Simulation summary

DFT-PBEsol run on MoFe2B4 (space group Immm), -1.5% uniaxial strain along [010] finished: theoretical electronic band gap = 0.00 eV
DFT-r2SCAN run on Al2In2AsSb3 (space group Imm2), P = 2 GPa finished: lattice parameter a = 5.683 Å, b-axis lattice constant = 5.778 Å, unit-cell edge length c = 11.76 Å, density = 6.224 g cm⁻³, mean NN distance = 2.730 Å, smallest first-neighbour distance of antimony = 2.740 Å
rev-vdW-DF2 run on GeBiSb3Se7 (space group P3m1) finished: volume per atom = 26.7 Å3/atom
DFT-r2SCAN run on high-temperature tetragonal NbPO5 finished: effective mass of electrons = 1.80 m_e
DFT-PBE run on GaSBr, ultrathin sheet finished: effective mass of electrons = 0.74 m_e
HSEsol run on AgPAsI (space group Pmm2) finished: theoretical electronic band gap = 0.00 eV
DFT-r2SCAN run on Fe2GeSi (space group P21), P = 4.5 GPa finished: magnetic moment = 0.60 μ_B/atom [expt.: FeSi0.5Ge0.5 (alloy, P213) at ambient pressure: saturation moment per atom = 0.1 μB (polycrystal, spontaneous moment)]
rev-vdW-DF2 run on AlCuS2 (space group Amm2) finished: volume per atom = 17.5 Å3/atom [expt.: AlCuS2 (I-42d): volume = 18.57 Å³/atom (diffraction)]
SevenNet-l3i5 (machine-learned potential) run on SnZn2GeO6 (space group R3) finished: lowest Γ-point phonon frequency excluding acoustic modes (imaginary reported as negative) = 108.0 1/cm
RPBE run on HfSSe, sheet finished: ionization potential = 5.84 eV
rSCAN run on GaCo3Mn3Ge (space group P4mm), uniaxial strain ∥ [001]: +2% finished: DOS within ~0.2 eV of EF = 0.777 states/eV per atom, near-EF spin polarization = -25.51 %, maximum local spin moment = 2.958 μB
WC run on Ge2SSe (space group Cc) finished: effective mass of electrons = 0.23 m_e